First-principles data

Within DFT-PBEsol, tetragonal YSi2TaO8 [#119] is found to have a density of 5.721 g/cm³, a mean distance to the nearest neighbour of 1.720 Å, a lattice constant a of 6.665 Å, a lattice constant c of 5.934 Å and a mean distance from the Y site to its 8 nearest neighbours of 2.277 Å.

Y2Se3 [Pnma] was studied in rev-vdW-DF2, where its hole mass (harmonic mean over directions) equals 0.473 m_e.

rhombohedral scandium oxide (Sc2O3) [#160] (+2.4% uniaxial strain along [11-20]) was studied in GW (G0W0@PBE), where its calculated band gap equals 4.87 eV. Experiment gives unstrained Sc2O3 (Ia-3) a band gap of 5.9 eV (single crystal).

Within SevenNet-l3i5 (machine-learned potential), α-CdSO4 is found to have a formation energy of -1.36 eV/atom. Measurements on it find a formation enthalpy of -933.5 kJ/mol, or -1.613 eV/atom (298 K).

tetragonal Cs2ZrF4Br2 [#123] (+2% uniaxial strain along [001]) was studied in DFT (LDA) (remark: doubtful: it includes the strain energy of another functional's geometry), where its energy relative to the unstrained cell equals 5.277 meV/atom.

hexagonal europium chromium carbide (Eu3CrC3) [#176] was studied in PBE+U, where its formation energy equals 0.31 eV/atom.

gallium arsenide (GaAs) (-2% biaxial strain in the (110) plane) was studied in MACE-MPA-0 (machine-learned potential), where its lowest optical phonon at the zone centre (negative if imaginary) equals 254.0 cm⁻¹.

Within PET-OMat-S (machine-learned potential), trigonal Sn2CdSeTe2 [#156] is found to have a lowest optical phonon at the zone centre (negative if imaginary) of 41.06 cm⁻¹.

B3 ZnO (-4.5% biaxial strain in the (110) plane) was studied in Tersoff (force field), where its lowest optical phonon at the zone centre (negative if imaginary) equals 557.1 cm⁻¹.

Within PBE+D3(BJ), GaS [Fm-3m] is found to have a volume of 17.6 Å³/atom. Measurements on GaS (P63/mmc) find a volume of 21.57 Å³/atom (diffraction).

Within PBE+D3(BJ), cubic BP is found to have a calculated band gap of 1.23 eV. Experimentally, it has a band gap of 2.0 eV (298 K).

rhombohedral cobalt nickel silicide (Co3NiSi4) [#146] (-1% biaxial strain in the (0001) plane) was studied in PET-OMAD-S (machine-learned potential), where its energy relative to the unstrained cell equals 2.794 meV/atom and its mean in-plane stress, positive in tension equals -4.242 GPa.

SrNbRu2Si2 [P4mm] was studied in MACE-MPA-0 (machine-learned potential), where its shear modulus (Hill average) equals 34.66 GPa, its Young's modulus (Hill average) equals 92.24 GPa, its elastic constant C11 equals 191.3 GPa, its elastic constant C12 equals 80.18 GPa, its elastic constant C13 equals 68.13 GPa and its elastic constant C33 equals 84.80 GPa.

monoclinic gold bismuth sulfide (AuBiS4) [#10] was studied in SevenNet-l3i5 (machine-learned potential), where its lowest optical phonon at the zone centre (negative if imaginary) equals 16.29 cm⁻¹.

brownmillerite-type Ca2MnAlO5 was studied in PBE+U, where its largest spin moment on one atom equals 3.850 μB.

Within DFT-PBE, hexagonal intermetallic CoZn [#191] (no spin) (remark: doubtful) is found to have a density of states within about 0.4 eV of the Fermi level of 1.422 states/eV per atom.

Within TPSS, a sheet of As4Se4BrClI2 (remark: doubtful: the k-points may have missed a band edge, or a crossing of bands) is found to have an electron affinity of 4.01 eV.

Within LAK, ReSTe [P-6m2] is found to have a density of states within about 0.2 eV of the Fermi level of 0.470 states/eV per atom, a spin polarisation near the Fermi level of 43.97 % and a largest spin moment on one atom of 1.134 μB.

orthorhombic cadmium magnesium sulfide (Cd3MgS4) [#65] (on the lattice of Cd3MgSe4) was studied in DFT-PBEsol, where its calculated smallest direct gap equals 0.199 eV.

Within DFT-PBEsol, rhombohedral strontium tin arsenide (SrSn2As2) [#166] is found to have a calculated band gap of 0.00 eV.

MnAu4 [I4/m] was studied in SCAN, where its volume equals 16.5 Å³/atom.

β-BiI [C2/m] (+3% uniaxial strain along [100]) was studied in PBE+D3(BJ), where its lattice constant a equals 14.90 Å, its lattice constant b equals 4.341 Å, its lattice constant c equals 10.55 Å, its density equals 6.958 g/cm³, its mean distance to the nearest neighbour equals 3.089 Å and its shortest distance from Bi to its first shell of neighbours equals 3.038 Å. As measured, BiI (C2/m) has a = 14.359, b = 4.423, c = 10.481 Å (single crystal, 302 K, single-crystal X-ray diffraction, on the paper's own axes).

orthorhombic MgPb2S2Se [#71] (-2.4% biaxial strain in the (001) plane) was studied in DFT (LDA), where its energy relative to the unstrained cell equals 10.79 meV/atom and its mean in-plane stress, positive in tension equals -3.206 GPa.

rhombohedral lead zinc telluride (PbZnTe2) [#166] (at 2 GPa) was studied in DFT (LDA), where its density of states within about 0.2 eV of the Fermi level equals 0.199 states/eV per atom and its mean Fermi velocity equals 6.411 10⁵ m/s.